Calculated properties

At the PBE0 level, SiO2 (#141) shows a calculated direct gap Eg,dir of 10.00 eV. In experiments on SiO2 (P42/mnm), the optical gap is 8.75 eV (single crystal, 290 K, optical absorption threshold).
At the LDA level, RbCNS (#57) (with the lattice vectors of KCNS) shows a calculated direct gap Eg,dir of 3.567 eV.